LaSF [P4/nmm] was studied in SOGGA, where its volume per atom equals 18.2 Å³/atom. In experiments on it, the volume is 19.09 Å³/atom (diffraction).
Within DFT-r2SCAN, ordered Sn0.5Si0.5O2 [Cmmm] (+1% biaxial strain in the (010) plane) is found to have a volume per atom of 10.1 Å³/atom.
Within HISS+SOC, Hf2CoPdGe2 [P3m1] is found to have a volume per atom of 16.1 Å³/atom.
Nb (niobium) (+1% biaxial strain in the (001) plane) was studied in DFT-PBEsol, where its volume per atom equals 17.6 Å³/atom. In experiments on unstrained Nb (Im-3m), the volume is 18.56 Å³/atom (diffraction).
SrAu3Ag2 [P6/mmm] was studied in DFT-r2SCAN, where its volume per atom equals 21.3 Å³/atom.
Within DFT-PBEsol, HfIrCoAl [F-43m] is found to have a volume per atom of 14.5 Å³/atom.
Within PET-OMat-S (machine-learned potential), Cu2InGaSe3S [Cm] is found to have a volume per atom of 23.0 Å³/atom.
Within DFT-r2SCAN, InGaBAlP4 [Pm] (-2.4% uniaxial strain along [001]) is found to have a volume per atom of 19.1 Å³/atom.
Within DFT-HSE06, ZnO (zinc oxide) [F-43m] (+1.2% uniaxial strain along [001]) is found to have a volume per atom of 12.0 Å³/atom. As measured, unstrained ZnO (P63mc) has a volume of 11.90 Å³/atom (293 K, diffraction).
Within r2SCAN+rVV10, Rb2TiCl4Br2 [I4/mmm] (+2.4% biaxial strain in the (001) plane) is found to have a volume per atom of 28.7 Å³/atom.
beta-copper(I) tetraiodomercurate(II) [I-42m] was studied in MACE-MPA-0+D3(BJ) (machine-learned potential), where its volume per atom equals 32.1 Å³/atom. As measured, Cu2HgI4 (I-42m) has a volume of 32.45 Å³/atom (diffraction).
Within PET-OMat-S (machine-learned potential), In2AlGaSe6 [P1] is found to have a volume per atom of 28.8 Å³/atom.
Within DFT-PBEsol, Sn5SiC6 [Cm] is found to have a volume per atom of 15.2 Å³/atom.
Within DFT-PBEsol, NbWRuC3 [Amm2] is found to have a volume per atom of 10.3 Å³/atom.
HgCd4STe4 [R3m] was studied in DFT-HSE06, where its volume per atom equals 33.3 Å³/atom.
La2RhAu [R3m] was studied in WC, where its volume per atom equals 26.9 Å³/atom.
ordered Cd0.4Zn0.6O [Cm] (+2.4% uniaxial strain along [100]) was studied in DFT-PBEsol, where its volume per atom equals 13.3 Å³/atom.
zinc-blende gallium nitride was studied in DFT-HSE06, where its volume per atom equals 11.4 Å³/atom. Measurements on GaN (P63mc) find a volume of 11.52 Å³/atom (diffraction).
Within r2SCAN+D3(BJ), SbI3Br2Cl6 [P-1] (at 4.5 GPa) is found to have a volume per atom of 26.4 Å³/atom.
Within DFT-r2SCAN, ZrTiAs [I4/mmm] is found to have a volume per atom of 17.7 Å³/atom.
SrGeTe2 [R-3m] was studied in DFT-PBEsol, where its volume per atom equals 31.0 Å³/atom.
ordered Mg0.5Zn0.5Te [P-4m2] (1 + 1 superlattice) was studied in DFT-r2SCAN, where its volume per atom equals 31.2 Å³/atom.
Within WC, Rb3RhH6 [Fm-3m] is found to have a volume per atom of 16.0 Å³/atom.
MgWRh2 [P4/mmm] (+4.5% biaxial strain in the (100) plane) was studied in DFT-r2SCAN, where its volume per atom equals 15.7 Å³/atom.